Q: What does PBEsol give for trigonal Ru4IrCo in P3m1, trigonal (-0.8% axial strain in the [11-20] direction)?
A: The atomic volume is 13 Å³/atom.

Task: estimate the vdW-DF-cx result for triclinic C8H12O4 in P-1, triclinic (remark: doubtful).
Answer: directionally averaged hole effective mass (harmonic mean) 2.523 m₀

Q: What does SOGGA give for Sr2OsZnO6 in C2/m?
A: The density of states N(E) averaged over approximately EF ± 0.2 eV is 0.409 states/eV per atom, the spin polarisation near the Fermi level is 91.54 % and the largest atomic spin magnetic moment is 1.279 μB.

Q: What does MACE-MPA-0 (machine-learned potential) give for monoclinic RbRuTe2 in C2/c, monoclinic (pressurized to 1.5 GPa)?
A: The atomic volume is 32 Å³/atom.

Q: What does PET-OMat-S (machine-learned potential) give for rhombohedral WSn2S6 in R-3, rhombohedral (remark: doubtful: it includes the strain energy of another functional's geometry)?
A: The heat of formation is -0.4 eV per atom.

Q: What does SOGGA give for tetragonal Co3B (tricobalt boride) in I-42m, tetragonal?
A: The density of states N(E) averaged over approximately EF ± 0.4 eV is 1.087 states/eV per atom, the spin polarisation near the Fermi level is -49.35 % and the largest atomic spin magnetic moment is 1.278 μB.
In the lab, Co3B (Pnma) shows an ordered moment of 1.116 μB (for Co, saturation magnetization).

Task: estimate the r2SCAN result for hexagonal uranium(V,VI) oxide (initial space group P-62m).
Answer: magnetization M 0.2 Bohr magnetons per atom

Task: estimate the PBEsol result for tetragonal Co2AuSn in P4/mmm, tetragonal.
Answer: ρ 12.84 g cm⁻³, nearest-neighbor distance averaged over all atoms 2.660 angstrom, a 3.995 angstrom, c-axis length 3.513 angstrom and ⟨dNN⟩ (Co site, 12-fold coordination) 2.715 angstrom